With PBEsol, we obtain for β-CrPO$_{4}$ (Cmcm) (remark: not the ground state) an E$_{form}$ of -2.17 eV atom⁻¹.

With PBE, we obtain for the chromium manganese phosphide CrMnP$_{2}$ (P$\bar{3}$m1) an average volume per atom of 12.4 Å3/atom.

Calculations on Mg2AsBr (R3m) (at 8 GPa) with GW (G0W0@PBEsol) yield a computed minimum direct band gap of 1.043 eV.

With LDA, we obtain for the hafnium titanium silicide HfTi$_{3}$Si$_{8}$ (C222) (+1% biaxial strain parallel to (001)) an a of 8.318 angstrom, a b lattice parameter of 8.628 angstrom, a unit-cell edge length c of 4.779 angstrom, a density of 5.294 g/cm^3, a mean NN distance of 2.537 angstrom and a smallest first-neighbour distance of silicon of 2.509 angstrom.

With PET-OMat-S (machine-learned potential), we obtain for Os (P6$_{3}$/mmc) (+2.25% biaxial strain parallel to (0001)) an average volume per atom of 14.8 Å3/atom. Experiment gives unstrained Os (P63/mmc) a volume of 13.99 Å³/atom (diffraction).

With PET-OMAD-S (machine-learned potential), we obtain for TiVGe$_{2}$Si$_{2}$ (F222) a bulk modulus K of 142 GPa.

With LDA, we obtain for AsB$_{3}$O$_{6}$ (C2) an average volume per atom of 10.3 Å3/atom.

With HSE06, we obtain for the manganese telluride MnTe (Cmcm) a largest on-site spin moment of 4.297 Bohr magnetons. In the lab, MnTe (NiAs type, P63/mmc) shows an ordered moment of 5 μB (for Mn).

Calculations on L21 Fe2CoGa (Fm-3m) with WC yield a net magnetic moment μ of 1.49 μ_B/atom. Measurements on it find a saturation moment per atom of 1.27 μB (L2_1).

With GFN1-xTB (tight binding), we obtain for In$_{3}$PAs$_{2}$ (I$\bar{4}$m2) a bulk modulus K of 57 GPa.

Calculations on M'-YTaO4 (P2/c) (-3.6% biaxial strain in the (001) plane) with PBEsol yield an a of 4.921 angstrom, a b lattice parameter of 5.226 angstrom, a unit-cell edge length c of 5.414 angstrom, a density of 8.002 g/cm^3, a mean NN distance of 1.956 angstrom and a smallest first-neighbour distance of yttrium of 2.248 angstrom. In the lab, YTaO4 (M' monoclinic, P2/c) shows a density of 7.55 g/cm³ (lightly doped phosphor). In the lab, YTaO4 (P2/c) shows a = 5.11, c = 5.292 Å (XRD, on the paper's own axes).

With PET-OMat-S (machine-learned potential), we obtain for intermetallic LuIn$_{3}$ (Pm$\bar{3}$m) a min. optical phonon freq. at Γ (imag. as negative) of 80.25 cm^-1.

Calculations on an atomically thin sheet of cadmium tin bromide CdSnBr$_{6}$ (lattice parameters set to ZnSnBr$_{6}$ values) with HSE06 yield a computed bandgap of 3.03 eV.

With vdW-DF-C09, we obtain for SbNbAs2Cl2 (P3m1) (on the lattice of SbNbP2Cl2) a density of states within about 0.2 eV of the Fermi energy of 0.651 states/eV per atom.

Calculations on CsCl-type ZrRu with r2SCAN yield an average volume per atom of 17.3 Å3/atom. Experimentally, ZrRu (Pm-3m) has a volume of 17.16 Å³/atom (diffraction).

Calculations on the lanthanum niobium oxide LaNbO$_{4}$ (Pmc2$_{1}$) with MACE-MPA-0 (machine-learned potential) yield an E$_{form}$ of -3.02 eV atom⁻¹.

Calculations on rock-salt InN (Fm-3m) with LDA yield an average volume per atom of 12.3 Å3/atom. In the lab, InN (P63mc) shows a volume of 15.39 Å³/atom (diffraction).

Calculations on the mercury zinc sulfide HgZnS$_{2}$ (P3m1) with PBEsol yield an average volume per atom of 22.2 Å3/atom.

Calculations on θ-TaN with PBE yield a min. optical phonon freq. at Γ (imag. as negative) of 511.9 cm^-1.

With rev-vdW-DF2, we obtain for TiSnS$_{2}$Se$_{2}$ (P3m1) an E$_{form}$ of -0.83 eV atom⁻¹.

With PBEsol, we obtain for Ti$_{3}$B$_{2}$Si (P6$_{3}$/mmc) (lattice parameters set to Ti$_{3}$C$_{2}$Si values) a density of states within about 0.4 eV of the Fermi energy of 0.530 states/eV per atom.

Calculations on HfTiGe2 (Pmma) (+3.6% biaxial strain in the (001) plane) with PBEsol yield an average volume per atom of 17.1 Å3/atom.

With r2SCAN, we obtain for V$_{4}$In$_{2}$BO (P$\bar{3}$m1) an E$_{form}$ of -0.58 eV atom⁻¹.

Calculations on the zinc magnesium bromide Zn$_{2}$MgBr$_{6}$ (P$\bar{3}$m1) with PET-OMAD-S (machine-learned potential) yield a min. optical phonon freq. at Γ (imag. as negative) of -124.7 cm^-1.